At the HSEsol+SOC level, CaLaSe₂ (No. 123) ((001)-plane biaxial strain: +0.75%) shows a mean atomic volume of 27 A^3/atom.
At the PET-MAD-S 1.6 (machine-learned potential) level, LiCa2AgCl6 (R3) shows a bulk modulus K of 33 GPa.
At the MACE-MPA-0 (machine-learned potential) level, Hf5Zn3 (P4/mmm) shows a single-crystal elastic constant C44 of 88.96 GPa, a Voigt-Reuss-Hill Poisson ratio ν_VRH of 0.327, a v_L (polycrystal) of 3.824 km/s, a transverse acoustic velocity v_T in polycrystalline form of 1.938 km/s and a θ_D from the mean sound velocity of 241.2 K.
At the HSE06 level, BaHfSb₂O₈ (No. 164) shows a mean atomic volume of 18 A^3/atom.
According to PBEsol, AgCa₂AlTe₄ (No. 121) has a mean atomic volume of 36 A^3/atom.
At the PBEsol+D3(BJ) level, rhombohedral Sb₂Te₃ shows a mean atomic volume of 31 A^3/atom. In the lab, Sb2Te3 (R-3m) shows a volume of 31.97 Å³/atom (302 K, diffraction).
At the RPA@r²SCAN level, LiO (No. 225) shows a formation energy from the elements of -1.1 eV/atom. As measured, Li2O2 (P63/mmc) has a formation enthalpy of -636 kJ/mol (298 K).
At the r2SCAN level, PtLi7 (Fm-3m) shows a mean atomic volume of 15 A^3/atom.
At the r²SCANh level, MgGa₂SnN₄ (No. 42) shows a computed bandgap of 2.4 eV.
According to HSE06+D3(BJ), C9H8BrNO (P-1) has a computed bandgap of 4.1 eV.
According to MACE-MPA-0 (machine-learned potential), V3Ru2 (C2/m) has a shear modulus (VRH average) of 94.81 GPa, a Hill-averaged Young's modulus of 251.8 GPa, a highest Γ-point phonon frequency of the simulation cell of 272.2 1/cm, a Voigt-Reuss-Hill Poisson ratio ν_VRH of 0.328, a v_L (polycrystal) of 6.510 km/s and a transverse acoustic velocity v_T in polycrystalline form of 3.295 km/s.
At the PET-OMat-S (machine-learned potential) level, ordered Hf₁.₅Ti₁.₅Ni₂Zn (No. 139) (78% unlike-species pairs, I4/mmm ordering) shows a ΔE relative to the I4/mmm ordered structure (100% unlike pairs) of 3.158 meV atom⁻¹.
According to r2SCAN, SrLaF₅ (No. 123) has a formation energy from the elements of -4.3 eV/atom.
At the r²SCAN+rVV10 level, Ga₂B₂N₃P (No. 160) shows a formation energy from the elements of -0.5 eV/atom.
According to SevenNet-l3i5 (machine-learned potential), CuInSn6 (R-3) (remark: doubtful: it relaxed to a cell whose proportions differ from the given one's by over 8%) has a formation energy from the elements of 0.1 eV/atom.
According to LDA, PtTe₂ (No. 164) ((0001)-plane biaxial strain: -2%) (remark: doubtful: it relaxed to a cell whose proportions differ from the given one's by over 8%) has an electronic density of states near the Fermi level (within about 0.2 eV) of 0.456 states/eV per atom, an avg. Fermi velocity v_F of 5.645 10⁵ m/s, a strain energy of 10.90 meV atom⁻¹ and an avg. in-plane stress (+ = tension) of -3.651 GPa.
At the DD-r²SCANH level, Ba₂PbWO₆ (No. 12) shows a computed bandgap of 3.4 eV.
At the GW (G₀W₀@HSE06) level, LiBGeS₄ (No. 82) (78% unlike-species pairs, I4̄ ordering) shows a computed bandgap of 3.3 eV.
According to SevenNet-0 (machine-learned potential), Rb₂AgCl (No. 63) (using the Cs₂AgCl cell parameters) has a shear modulus (VRH average) of 5.81 GPa, a Hill-averaged Young's modulus of 14.22 GPa, a Voigt-Reuss-Hill Poisson ratio ν_VRH of 0.223, a v_L (polycrystal) of 2.424 km/s, a transverse acoustic velocity v_T in polycrystalline form of 1.448 km/s and a θ_D from the mean sound velocity of 132.2 K.
At the HSE06+D3 level, C₇H₄Br₂O (No. 11) shows a computed bandgap of 2.9 eV.
According to PBEsol+DMFT, Zr₃Co₃Zn₂Hg (No. 38) has a maximum dynamically screened moment of a d shell in the paramagnetic state of 0.304 μ_B, a max. d-shell μ_inst of 1.426 μ_B and an effective mass enhancement of 1.284.
At the OFR2 level, CaRhSe₃ (No. 63) shows a computed bandgap of 0.0 eV.
According to v2-sregTM, CoIr₃Ge₂ (No. 187) (6 GPa) has a computed bandgap of 0.0 eV.
According to LAK, B₃AlP₃As (No. 25) has a mean atomic volume of 14 A^3/atom.